When CH4 (methane) (I-43m) (at 0.5 GPa) is calculated with vdW-DF-C09, the V/N is 8.1 Å³ per atom.
When GaIn6Sb2As5 (R3m) is calculated with DFT-PBEsol, the V/N is 29.2 Å³ per atom.
We ran r2SCAN+rVV10 on VB3 (C2/m) and found that its V/N is 7.7 Å³ per atom.
We ran PET-OMAD-S (machine-learned potential) on delafossite copper indium oxide and found that its V/N is 13.7 Å³ per atom. As measured, CuInO2 (R-3m) has a volume of 13.60 Å³/atom (diffraction).